PBE predicts that Cd₂SSe (space group #156) (P3m1 chemical order, 17% hetero-pairs) (remark: doubtful: it includes the strain energy of another functional's geometry) has a relative energy taking the P3m1 atomic ordering with 33% unlike-species pairs as zero of -0.437 meV atom⁻¹. LAK gives Mg₃CdZn₂O₆ (space group #8) (remark: doubtful) a harmonic mean of the directional hole effective masses of 1.143 m₀. revPBE predicts that Hf₂AlC₃ (space group #164) has a density of electronic states g(E) within roughly 0.2 eV on either side of the Fermi level of 0.439 states/eV per atom. PBE predicts that strontium zinc tungstate (Sr₂ZnWO₆) (space group #14) (biaxial ε∥ = +1.5%, (001) plane) has an atomic volume of 13.1 Å^3/atom. In the lab, unstrained Sr2ZnWO6 (P21/c) shows a volume of 12.52 Å³/atom (diffraction).